{"formula": "Mn2Fe5Pd", "sg": "Imm2", "xc": "DFT-PBEsol", "remark": "not the ground state", "mass density [g/cm^3]": 9.568, "⟨dNN⟩ [angstrom]": 2.382, "unit-cell parameter a [angstrom]": 2.491, "unit cell dimension b [angstrom]": 15.95, "c [angstrom]": 4.328, "average distance from the Pd site to its 12 nearest neighbors [angstrom]": 2.528}
{"formula": "niobium diselenide (NbSe2)", "sg": "C2/m", "xc": "r²SCAN+D3(BJ)", "remark": "doubtful: the cell's symmetry or starting geometry may have kept it from a lower structure", "mass density [g/cm^3]": 6.373, "⟨dNN⟩ [angstrom]": 2.597, "unit-cell parameter a [angstrom]": 6.025, "unit cell dimension b [angstrom]": 3.480, "c [angstrom]": 6.235, "β (conventional cell) [degrees]": 90.03, "measured": "NbSe2 (P63/mmc): density 6.3 g/cm³"}
{"formula": "PbCa3S4", "sg": "Cmmm", "xc": "DFT-HSE06", "mass density [g/cm^3]": 3.914, "⟨dNN⟩ [angstrom]": 2.863, "unit-cell parameter a [angstrom]": 8.193, "unit cell dimension b [angstrom]": 11.57, "c [angstrom]": 4.080, "average distance from the Pb site to its 6 nearest neighbors [angstrom]": 2.948}
{"formula": "Fe2Pd9Bi", "sg": "I4/mmm", "case": "I4/mmm ordered phase, 67% dissimilar pairs", "xc": "DFT-r2SCAN", "remark": "not the ground state", "mass density [g/cm^3]": 11.53, "⟨dNN⟩ [angstrom]": 2.744, "unit-cell parameter a [angstrom]": 5.581, "c [angstrom]": 23.65}
{"formula": "Ru7Ag", "sg": "Fmm2", "xc": "DFT-PBEsol", "mass density [g/cm^3]": 12.36, "⟨dNN⟩ [angstrom]": 2.617, "unit-cell parameter a [angstrom]": 5.400, "unit cell dimension b [angstrom]": 8.621, "c [angstrom]": 9.409, "average distance from the Ru site to its 12 nearest neighbors [angstrom]": 2.684}
{"formula": "MgCdHg4S2Se4", "sg": "P1", "xc": "DFT-PBEsol", "mass density [g/cm^3]": 6.751, "⟨dNN⟩ [angstrom]": 2.543, "unit-cell parameter a [angstrom]": 7.346, "unit cell dimension b [angstrom]": 7.349, "c [angstrom]": 7.349, "average distance from the Hg site to its 4 nearest neighbors [angstrom]": 2.614}
{"formula": "In2BiAs", "sg": "P-4m2", "xc": "DFT-r2SCAN", "mass density [g/cm^3]": 6.404, "⟨dNN⟩ [angstrom]": 2.745, "unit-cell parameter a [angstrom]": 4.544, "c [angstrom]": 6.448, "average distance from the As site to its 4 nearest neighbors [angstrom]": 2.701}
{"formula": "Hg2NCl", "sg": "P63/mmc", "xc": "DFT-HSE06", "mass density [g/cm^3]": 7.044, "⟨dNN⟩ [angstrom]": 2.372, "unit-cell parameter a [angstrom]": 6.607, "c [angstrom]": 11.24, "average distance from the Cl site to the atoms in its nearest-neighbour shell [angstrom]": 3.460}
{"formula": "Ag7Zn3", "sg": "C2/m", "xc": "DFT-r2SCAN", "mass density [g/cm^3]": 9.686, "⟨dNN⟩ [angstrom]": 2.761, "unit-cell parameter a [angstrom]": 9.554, "unit cell dimension b [angstrom]": 2.883, "c [angstrom]": 12.02, "β (conventional cell) [degrees]": 100.0}
{"formula": "L21 TiFe2Si", "xc": "DFT-r2SCAN", "mass density [g/cm^3]": 6.915, "⟨dNN⟩ [angstrom]": 2.446, "unit-cell parameter a [angstrom]": 5.649, "average distance from the Si site to its 8 nearest neighbors [angstrom]": 2.446, "measured": "TiFe2Si (Fm-3m): a = 5.72 Å (film, X-ray diffraction)"}
{"formula": "Ti3InN", "sg": "Pm-3m", "case": "+1% biaxial strain in the (001) plane", "xc": "DFT-r2SCAN", "mass density [g/cm^3]": 6.163, "⟨dNN⟩ [angstrom]": 2.256, "min. Ti–1NN distance [angstrom]": 2.051, "d_max from Ti to its first coordination shell [angstrom]": 2.115, "strain component in the direction normal to (001) [%]": -2.032, "measured": "unstrained Ti3InN (cubic, Pm-3m): density 6.15 g/cm³ (X-ray density)"}
{"formula": "MnIrZn4", "sg": "Immm", "xc": "DFT-r2SCAN", "remark": "not the ground state", "mass density [g/cm^3]": 10.24, "⟨dNN⟩ [angstrom]": 2.493, "unit-cell parameter a [angstrom]": 4.250, "unit cell dimension b [angstrom]": 5.341, "c [angstrom]": 7.266, "average distance from the Ir site to its 14 nearest neighbors [angstrom]": 2.764}
{"formula": "Li2Ga2S3Te", "sg": "C2", "xc": "DFT-PBEsol", "mass density [g/cm^3]": 3.597, "⟨dNN⟩ [angstrom]": 2.357, "unit-cell parameter a [angstrom]": 11.84, "unit cell dimension b [angstrom]": 5.648, "c [angstrom]": 5.862, "β (conventional cell) [degrees]": 117.3}
{"formula": "NiCo5Ge3", "sg": "P63/mcm", "xc": "DFT-PBEsol", "mass density [g/cm^3]": 9.379, "⟨dNN⟩ [angstrom]": 2.349, "unit-cell parameter a [angstrom]": 6.875, "c [angstrom]": 4.942, "average distance from the Ni site to its 14 nearest neighbors [angstrom]": 2.586}
{"formula": "Ge2SSeTe2", "sg": "P2", "xc": "DFT-PBEsol", "mass density [g/cm^3]": 4.846, "⟨dNN⟩ [angstrom]": 2.412, "unit-cell parameter a [angstrom]": 5.715, "unit cell dimension b [angstrom]": 6.127, "c [angstrom]": 10.01, "β (conventional cell) [degrees]": 90.08}
{"formula": "Ti3Pb", "sg": "I4/mmm", "xc": "DFT-r2SCAN", "mass density [g/cm^3]": 7.857, "⟨dNN⟩ [angstrom]": 2.888, "unit-cell parameter a [angstrom]": 4.084, "c [angstrom]": 8.891, "average distance from the Pb site to its 12 nearest neighbors [angstrom]": 2.975}
{"formula": "hafnium monosilicide (HfSi)", "sg": "Cmmm", "xc": "DFT-r2SCAN", "mass density [g/cm^3]": 9.818, "⟨dNN⟩ [angstrom]": 2.702, "unit-cell parameter a [angstrom]": 3.868, "unit cell dimension b [angstrom]": 4.786, "c [angstrom]": 3.775, "average distance from the Hf site to its 12 nearest neighbors [angstrom]": 2.942, "measured": "HfSi (FeB type, Pnma): density 10.27 g/cm³"}
{"formula": "VMoB2", "sg": "Cc", "xc": "DFT-r2SCAN", "mass density [g/cm^3]": 7.212, "⟨dNN⟩ [angstrom]": 2.032, "unit-cell parameter a [angstrom]": 8.819, "unit cell dimension b [angstrom]": 6.054, "c [angstrom]": 6.214, "β (conventional cell) [degrees]": 110.7}
{"formula": "Sr2MnBr6", "sg": "R-3", "xc": "r²SCAN+rVV10", "mass density [g/cm^3]": 4.098, "⟨dNN⟩ [angstrom]": 2.775, "unit-cell parameter a [angstrom]": 7.409, "c [angstrom]": 18.15, "average distance from the Sr site to its 6 nearest neighbors [angstrom]": 3.068}
{"formula": "Fe6Cu3PdMn2", "sg": "P4/mmm", "xc": "DFT-PBEsol", "remark": "doubtful", "mass density [g/cm^3]": 9.076, "⟨dNN⟩ [angstrom]": 2.477, "unit-cell parameter a [angstrom]": 2.521, "c [angstrom]": 21.37, "average distance from the Mn site to its 12 nearest neighbors [angstrom]": 2.464}
{"formula": "Ca2Ir4ZnSn3", "sg": "P-4m2", "xc": "DFT-r2SCAN", "mass density [g/cm^3]": 10.26, "⟨dNN⟩ [angstrom]": 2.738, "unit-cell parameter a [angstrom]": 4.320, "c [angstrom]": 11.02, "average distance from the Sn site to the atoms in its nearest-neighbour shell [angstrom]": 2.606}
{"formula": "Co2AgCu", "sg": "Pmma", "xc": "DFT-r2SCAN", "mass density [g/cm^3]": 9.467, "⟨dNN⟩ [angstrom]": 2.502}
{"formula": "Ta5Cr4", "sg": "I4/mmm", "xc": "DFT-r2SCAN", "mass density [g/cm^3]": 13.61, "⟨dNN⟩ [angstrom]": 2.624, "unit-cell parameter a [angstrom]": 9.371, "c [angstrom]": 3.093, "average distance from the Ta site to its 14 nearest neighbors [angstrom]": 2.896}
{"formula": "Ta3GeN", "sg": "Cmcm", "xc": "DFT-PBEsol", "mass density [g/cm^3]": 14.81, "⟨dNN⟩ [angstrom]": 2.249, "unit-cell parameter a [angstrom]": 3.315, "unit cell dimension b [angstrom]": 10.45, "c [angstrom]": 8.151, "average distance from the Ta site to its 2 nearest neighbors [angstrom]": 2.171}
{"formula": "KGeP", "sg": "R3m", "xc": "DFT-r2SCAN", "mass density [g/cm^3]": 3.132, "⟨dNN⟩ [angstrom]": 2.718, "unit-cell parameter a [angstrom]": 3.734, "c [angstrom]": 18.80, "average distance from the K site to its 14 nearest neighbors [angstrom]": 3.565}
{"formula": "Nb3Au5", "sg": "P4/mmm", "xc": "DFT-r2SCAN", "mass density [g/cm^3]": 14.85, "⟨dNN⟩ [angstrom]": 2.813, "unit-cell parameter a [angstrom]": 3.515, "c [angstrom]": 11.43, "average distance from the Nb site to its 10 nearest neighbors [angstrom]": 2.860}
{"formula": "Cu2GaAlSe4", "sg": "C2", "xc": "DFT-r2SCAN", "mass density [g/cm^3]": 5.158, "⟨dNN⟩ [angstrom]": 2.410}
{"formula": "Au2InSn2", "sg": "P63/mmc", "xc": "DFT-r2SCAN", "mass density [g/cm^3]": 10.38, "⟨dNN⟩ [angstrom]": 2.837, "unit-cell parameter a [angstrom]": 4.576, "c [angstrom]": 13.16, "average distance from the Sn site to its 4 nearest neighbors [angstrom]": 2.809}
{"formula": "UWB4", "sg": "Cmmm", "xc": "DFT-PBEsol", "mass density [g/cm^3]": 12.57, "⟨dNN⟩ [angstrom]": 1.982, "unit-cell parameter a [angstrom]": 7.316, "unit cell dimension b [angstrom]": 9.327, "c [angstrom]": 3.603, "average distance from the W site to its 10 nearest neighbors [angstrom]": 2.369}
{"formula": "V7InN2", "sg": "P4/mmm", "xc": "DFT-PBEsol", "mass density [g/cm^3]": 6.705, "⟨dNN⟩ [angstrom]": 2.117, "unit-cell parameter a [angstrom]": 4.037, "c [angstrom]": 7.590, "average distance from the V site to the atoms in its nearest-neighbour shell [angstrom]": 2.341}
{"formula": "ZrTeFI", "sg": "Pm", "xc": "HSE06+D3", "mass density [g/cm^3]": 5.967, "⟨dNN⟩ [angstrom]": 2.616}
{"formula": "Na3Sc3Ga2N6", "sg": "P-6", "xc": "DFT-r2SCAN", "mass density [g/cm^3]": 3.800, "⟨dNN⟩ [angstrom]": 2.017, "unit-cell parameter a [angstrom]": 6.903, "c [angstrom]": 4.525, "average distance from the Sc site to its 4 nearest neighbors [angstrom]": 2.246}